First-principles data

Within DFT-r2SCAN, CdSnAs2 [Cm] is found to have a mass per unit volume of 5.514 g/cm³, a mean nearest-neighbor separation of 2.607 Å, a cell parameter a of 7.520 Å, a length of lattice vector b of 4.346 Å, a lattice constant c of 7.455 Å and a cell angle beta (conventional cell) of 109.6 degrees. Experimentally, CdSnAs2 (chalcopyrite, I-42d) has a density of 5.72 g/cm³.
Within DFT-HSE06, AlLa2O2 [I4/mmm] is found to have a min. optical phonon freq. at Γ (imag. as negative) of 110.8 cm^-1.
Within SevenNet-0 (machine-learned potential), Cu3CaSi2 [C2/m] is found to have an elastic Debye temperature θD of 320.4 K.
C4H9PO4S [Pc] was studied in MACE-MPA-0+D3(BJ) (machine-learned potential), where its V/N equals 11.2 Å³ per atom.
Hg5CdS2Te4 [P3m1] was studied in DFT-PBEsol (remark: without LO-TO splitting), where its highest-frequency Γ mode without LO–TO splitting equals 256 cm^-1.
NiCo5Rh4 [P-6m2] was studied in DFT-PBEsol, where its electronic density of states near the Fermi level (within about 0.2 eV) equals 1.275 states/eV per atom, its spin polarization around the Fermi energy equals -11.80 % and its maximum site-projected spin moment equals 1.738 μ_B.
In2NiIr2Zr3Mg [Amm2] was studied in r2SCAN+rVV10, where its electronic density of states near the Fermi level (within about 0.2 eV) equals 0.568 states/eV per atom.
Pt4CoAl5 [P4/mmm] was studied in DFT-PBEsol, where its V/N equals 13.8 Å³ per atom.
TiS [P63/mmc] (at 3 GPa) was studied in DFT-r2SCAN, where its calculated energy band gap equals 0.00 eV.
Within HSE06@PBE, lithium tantalate [P4/mbm] is found to have a calculated smallest direct gap of 4.554 eV. Experimentally, LiTaO3 (R3c) has a smallest direct gap of 4.9 eV (298 K).
Within DFT-PBEsol, Al2SSe2 [Cc] (under uniaxial strain of -1% in the [001] direction) is found to have an electron band mass of 0.22 m₀.
Ag4Ni3Co [R3m] was studied in EAM (force field), where its min. optical phonon freq. at Γ (imag. as negative) equals 34.71 cm^-1.
InCuI4 [C2/m] was studied in PBEsol+D3(BJ), where its V/N equals 30.1 Å³ per atom.
Within AM05, Zn2CdO3 [I-4m2] is found to have a ΔHf of -1.21 eV atom⁻¹.
Cu4Mo [I4/m] was studied in vdW-DF2, where its calculated energy band gap equals 0.00 eV.
Pb3Fe2Mn [Cmmm] was studied in PET-OMat-S (machine-learned potential), where its V/N equals 20.2 Å³ per atom.
Within r2SCAN+rVV10+SOC, Zn4AuBa5 [P4/mmm] (under uniaxial strain of +1.5% in the [100] direction) is found to have an electronic density of states near the Fermi level (within about 0.2 eV) of 0.858 states/eV per atom.
ordered IrGe0.5Si0.5 [P4/nmm] was studied in PET-OMat-S (machine-learned potential), where its V/N equals 14.8 Å³ per atom.
C10H6B2F4N4 [C2/m] (P = 4 GPa) was studied in r2SCAN+D3(BJ), where its electron band mass equals 3.53 m₀.
Within DFT-r2SCAN, CrB-type niobium monoboride (under uniaxial strain of +2% in the [100] direction) is found to have an electronic density of states near the Fermi level (within about 0.2 eV) of 0.230 states/eV per atom, an average Fermi velocity of 5.980 10⁵ m/s, an E(ε) − E(0) of 5.769 meV per atom and a uniaxial stress (tension positive) of 8.099 GPa.
moganite (silica) (ε = +3% along [100], all other strain components zero) was studied in DD-r2SCANH, where its calculated smallest direct gap equals 10.46 eV. Experiment gives unstrained SiO2 (P42/mnm) an optical gap of 8.75 eV (single crystal, 290 K, optical absorption threshold).
Within DFT-HSE06, Ag [Im-3m] (+1.2% uniaxial strain along [001]) is found to have a calculated energy band gap of 0.00 eV. Experimentally, unstrained Ag (Fm-3m) has a band gap of 0 eV (a metal, no gap).
Within DFT-HSE06, Sr2CuFeO3Se [P4/nmm] is found to have a net spin moment of 0.62 μB per atom.
VWB4 [Pmmm] was studied in DFT-HSE06, where its V/N equals 8.2 Å³ per atom.
hexagonal chromium disilicide (under uniaxial strain of +1% in the [11-20] direction) was studied in PET-MAD-S 1.6 (machine-learned potential), where its V/N equals 11.7 Å³ per atom. As measured, unstrained CrSi2 (P6422) has a volume of 12.02 Å³/atom (diffraction).
Within DFT-HSE06, Ag2BeGeO4 [I-4] is found to have a calculated energy band gap of 2.20 eV.
Within PET-OMAD-S (machine-learned potential), Ba2TlKBr6 [R3] is found to have a V/N of 41.1 Å³ per atom.
In2CdPd3Y3 [Amm2] was studied in DFT-PBEsol, where its V/N equals 21.0 Å³ per atom.
Within DFT-r2SCAN, chalcopyrite lithium indium telluride is found to have a calculated energy band gap of 1.91 eV. Measurements on it find a band gap of 1.5 eV (tetragonal, direct).
Within DFT-r2SCAN, CrPt2Cd [P4/mmm] (-2.4% uniaxial strain along [110]) is found to have a V/N of 15.6 Å³ per atom.
hexagonal Laves phase Co3Mn2Ge was studied in DFT-PBEsol, where its V/N equals 11.9 Å³ per atom.
Within DFT-r2SCAN, Li3SeH [Pm-3m] (-0.5% biaxial strain in the (111) plane) is found to have a calculated energy band gap of 4.41 eV.